DFT results

* UFe4Si4 (I4/m), +1.2% biaxial strain in the (001) plane: PET-OMat-S (machine-learned potential) (remark: not the ground state) volume 14.0 Å^3/atom
* RbSc5Te4Se4 (Cm), +3.6% biaxial strain in the (001) plane: PBEsol volume 29.0 Å^3/atom
* AsP$_3$ (R3m), (0001) biaxial strain, ε = -1.5%: r²SCAN+D3(BJ) (remark: doubtful) strain energy -6.147 meV atom⁻¹
* Ag5BiO5 (C2/m): r2SCAN volume 14.6 Å^3/atom
* TiCuPt$_3$Al (Amm2): MACE-MPA-0 (machine-learned potential) formation energy -0.74 eV/atom
* Zr$_2$Ti$_3$Cr (R$\bar{3}$m): rev-vdW-DF2+SOC calculated bandgap energy 0.00 eV
* MoAgPt (Cmmm): HSE06 B$_0$ 194 GPa
* Ti$_3$Te$_2$Se (R32): r2SCAN lowest optical phonon frequency at Γ (imaginary shown as negative) 126.4 cm^-1
* ZnSnP$_{14}$ (Pnma), +1.5% [010] uniaxial strain: PBEsol strain energy 1.975 meV atom⁻¹, axial stress under uniaxial loading (tensile positive) 2.182 GPa
* CO14 (R-3m): r²SCAN+rVV10+SOC average electron effective mass 1.66 m_e
* SiC$_2$N$_4$ (Pn$\bar{3}$m), (001) biaxial strain, ε = +3%: HSE06 (remark: doubtful) directionally averaged hole effective mass (harmonic mean) 0.858 m_e
* C7H10O5 (P21), at 1.5 GPa: r²SCAN+D3(BJ) volume 8.0 Å^3/atom [expt.: C7H10O5 (P21) at ambient pressure: volume 8.64 Å³/atom (293 K, diffraction)]
* SrMg$_2$Hg$_6$ (Immm): PBEsol volume 23.8 Å^3/atom
* MgInF5 (Immm): HSE06 formation energy -3.02 eV/atom
* Ti$_6$In$_2$N (P$\bar{3}$m1): r²SCAN+SOC formation energy -0.66 eV/atom
* Ir5Cu (P4/mmm): SevenNet-l3i5 (machine-learned potential) lowest optical phonon frequency at Γ (imaginary shown as negative) 57.95 cm^-1
* Cr$_6$IrRh (Pm$\bar{3}$): r2SCAN volume 12.1 Å^3/atom
* TiNiCu$_4$Al$_2$ (Pmmm): HSEsol N(E) within ~0.2 eV of E$_F$ 0.401 states/eV per atom
* TiSn$_2$PtS$_8$ (Cm), at the lattice parameters of TiSn$_2$PtSe$_8$: r²SCAN+rVV10 average nearest-neighbor distance 2.490 Å, mean bond length between the S site and its 3 nearest neighbours 2.544 Å
* MnNi$_6$Hg (P4/mmm): N12 magnetic moment 0.67 μB/atom
* Cs$_2$NaAlI$_6$ (P$\bar{3}$m1): PBEsol directionally averaged hole effective mass (harmonic mean) 0.987 m_e
* Ca$_5$Au$_4$Mg (P4/mmm): SevenNet-0 (machine-learned potential) volume 25.7 Å^3/atom
* Fe$_3$Sn$_2$ (R$\bar{3}$m): MACE-MPA-0 (machine-learned potential) volume 16.3 Å^3/atom
* MoRu$_3$ (Pmm2): MACE-MPA-0 (machine-learned potential) formation energy -0.02 eV/atom
* Sc$_4$ZnC$_2$Pb (P$\bar{6}$m2): PBEsol calculated bandgap energy 0.00 eV
* Cu$_2$AlInO$_4$ (R$\bar{3}$m), at the lattice parameters of Cu$_2$InGaO$_4$: r2SCAN single-crystal elastic constant C33 408.2 GPa, single-crystal elastic constant C44 30.63 GPa, Poisson's ratio (Voigt–Reuss–Hill average) 0.336, longitudinal wave velocity of the polycrystalline aggregate 5.952 km/s, transverse sound velocity v$_t$ of the polycrystalline aggregate 2.957 km/s, Debye temperature Θ$_D$ from the average sound velocity 428.4 K
* Mo$_2$Ru$_3$Ni$_3$ (P$\bar{6}$m2): LDA N(E) within ~0.2 eV of E$_F$ 0.809 states/eV per atom
* Cu$_2$CdGeS$_3$Se (Cm): BLYP directionally averaged hole effective mass (harmonic mean) 0.287 m_e
* Pb$_2$Sn$_2$MgCdS$_6$ (C2): PET-OMAD-S (machine-learned potential) formation energy -0.65 eV/atom
* Ba$_3$Sr$_3$Ir$_3$Al$_2$Ga (Cm), -1.6% [010] uniaxial strain: HSEsol calculated bandgap energy 0.00 eV
* Li2MnSnSe4 (I-4), -1.5% biaxial strain in the (110) plane: PET-OMat-S (machine-learned potential) strain energy 1.836 meV atom⁻¹, mean biaxial stress (tension positive) -0.773 GPa
* ZrNiGa (P$\bar{6}$2m): PBEsol formation energy -0.70 eV/atom